Calculated properties

Ni2CoAl3 (space group P3m1) by MACE-MPA-0 (machine-learned potential) → volume 13 A^3/atom
Hf2SnS2Se4 (space group P3m1), at 1 GPa by PET-OMat-S+D3(BJ) (machine-learned potential) → volume 23 A^3/atom
strontium lanthanum hafnium oxide SrLa2HfO6 (space group R-3, No. 148) by LAK → volume 16 A^3/atom
Cu2ZnCdGa2S6 (space group P1, No. 1), (001)-plane biaxial strain: +1.2% by r2SCAN+D3(BJ) → volume 20 A^3/atom
MoH3F3 (space group R3m, No. 160) by r2SCAN+D3(BJ) → volume 8 A^3/atom
lithium oxide Li2O (space group Pnma, No. 62), at p = 4 GPa by r2SCAN → volume 7 A^3/atom [experiment: Li2O (Fm-3m) at ambient pressure: volume 8.22 Å³/atom (diffraction)]
Rh-Pd compound RhPd8 (space group I4/mmm, No. 139), (001)-plane biaxial strain: +2.25% by r2SCAN → volume 15 A^3/atom
Bi2O2Te (space group I4/mmm, No. 139), (100)-plane biaxial strain: +2.4% by SCAN+rVV10 → volume 21 A^3/atom